Calculated properties

Formula & Symmetry & System & Functional & Remark & Result & measured \\
\hline
alpha-Sr3P2O8 & R-3m & +1% uniaxial strain along [11-20] & PBEsol & - & cell volume per atom 12.7 Å3/atom & unstrained Sr3P2O8 (R-3m): volume 12.76 Å³/atom (300 K, diffraction) \\
manganese iron boride MnFeB$_8$ & P2/m & - & PBE & - & shortest Fe nearest-neighbour distance 1.998 angstrom; maximum first-shell bond length around iron 2.243 angstrom & - \\
Li-Mn-Bi compound LiMnBi$_2$ & P4/nmm & - & PET-OMat-S (machine-learned potential) & not the ground state & ΔE$_f$ 0.06 eV atom⁻¹ & - \\
hafnium tungsten titanium oxide Hf$_2$WTiO$_8$ & Pm & - & PET-OMat-S (machine-learned potential) & without LO-TO splitting & ω$_{max}$(Γ) 776 cm^-1 & - \\
HfZr2N3 & Immm & - & PBEsol & - & density of electronic states g(E) within roughly 0.2 eV on either side of the Fermi level 0.318 states/eV per atom; G$_{VRH}$ 162.7 GPa; modulus of elasticity (Hill average) 407.5 GPa; Poisson's ratio (Hill) 0.252; speed of sound (longitudinal, polycrystalline) 7.167 km s⁻¹; polycrystalline transverse sound velocity 4.125 km s⁻¹ & - \\
lithium magnesium chromium oxide LiMgCr$_3$O$_7$ & P2$_1$/m & - & PBE+U & - & ΔE$_f$ -2.27 eV atom⁻¹ & - \\
wurtzite AlAs & P6$_3$mc & - & PBE & - & lowest optical-branch frequency at the BZ center (negative for an imaginary mode) 70.87 cm^-1; ε$_∞$ (isotropic average) 9.444 & AlAs (sphalerite, F-43m): electronic permittivity 8.16 (extrapolated to high frequency) \\
ordered In$_{0.4}$Ga$_{0.6}$P & R3m & - & PBEsol & - & hole effective mass m$_h$* harmonically averaged over directions 0.203 m₀ & - \\
CuPt-ordered In$_{0.5}$Ga$_{0.5}$P & - & - & LDA & - & cell volume per atom 22.3 Å3/atom & - \\
D03 Cu$_3$Sn & - & - & PBEsol & - & D$_{calc}$ 9.261 g/cm3; average nearest-neighbor distance 2.621 angstrom; lattice constant a 6.054 angstrom; shortest interatomic distance involving Sn 2.621 angstrom & a = 6.117 Å (D0_3); Cu3Sn (phase not stated): density 8.9 g/cm³ (298 K) \\
HfTiSi2O8 & I-4m2 & - & SevenNet-l3i5 (machine-learned potential) & - & cell volume per atom 10.5 Å3/atom & - \\
ordered GaAs$_{0.8}$Sb$_{0.2}$ & R3m & - & PBEsol & - & ΔE$_f$ -0.24 eV atom⁻¹ & - \\